Computed values

- Ti3WIr2 (P4/mmm): PBEsol cell volume per atom 14.9 Å3/atom
- Ni2CuSn (I4/mmm): PET-MAD-S 1.6 (machine-learned potential) cell volume per atom 12.9 Å3/atom [lab value: Ni2CuSn (Fm-3m): volume = 13.05 Å³/atom (diffraction)]
- Zr4C5 (I4/m): SCAN theoretical band gap E_g 0.00 eV
- W3S5Se (P3m1): RS-DDH theoretical band gap E_g 1.28 eV
- Ir3In2Al (P4/mmm), +3.6% (001) biaxial strain: PET-OMat-S (machine-learned potential) (remark: without LO-TO splitting) top zone-centre optical mode 321 cm⁻¹
- MgCdZnO3 (P3m1), under 15 GPa pressure: r2SCAN volume change -9.527 %
- BaSrAgZn (R3m): SevenNet-l3i5 (machine-learned potential) min. optical phonon freq. at Γ (imag. as negative) 47.46 cm⁻¹
- NbIrCo2 (P4/mmm), +0.8% (110) biaxial strain: LDA D(E) averaged from about 0.2 eV below to about 0.2 eV above E_F 0.852 states/eV per atom, avg. Fermi velocity v_F 3.186 10⁵ m/s, strain energy 2.823 meV per atom, mean biaxial stress (tension positive) 4.626 GPa
- SbAsV2O8 (P2): B3PW91 theoretical direct gap E_g,dir 3.773 eV
- Mg3ZnO4 (Pmmm), -1% uniaxial strain along [010]: PET-OMAD-S+D3(BJ) (machine-learned potential) strain energy 0.765 meV per atom, uniaxial stress σ (positive in tension) -2.699 GPa
- SbAsN2O2 (P1): r2SCAN+D4 average electronic part of the relative permittivity 3.859, orientationally averaged refractive index in the long-wavelength limit 1.964
- Zr8FeNiCo2 (P422): HSE06 formation energy -0.01 eV/atom
- In4GaAs5 (I-4): PET-MAD-S 1.6 (machine-learned potential) stiffness matrix element C44 37.79 GPa, Poisson's ratio (Voigt–Reuss–Hill average) 0.288, H_V (empirical estimate) 4.208 GPa, longitudinal wave velocity of the polycrystalline aggregate 4.120 km s⁻¹, transverse acoustic velocity v_T in polycrystalline form 2.248 km s⁻¹, Debye temperature Θ_D from the average sound velocity 248.2 K
- ordered VGe0.75Sn0.25 (R3m): HSE12 cell volume per atom 17.8 Å3/atom
- YAuTe2 (R-3m): rev-vdW-DF2 theoretical direct gap E_g,dir 1.087 eV
- In4CN2O (I-42m): r2SCAN D_calc 6.660 g cm⁻³, mean nearest-neighbour distance 2.171 angstrom, lattice parameter a 5.007 angstrom, unit-cell edge length c 10.25 angstrom, mean bond length between the In site and its 4 nearest neighbours 2.186 angstrom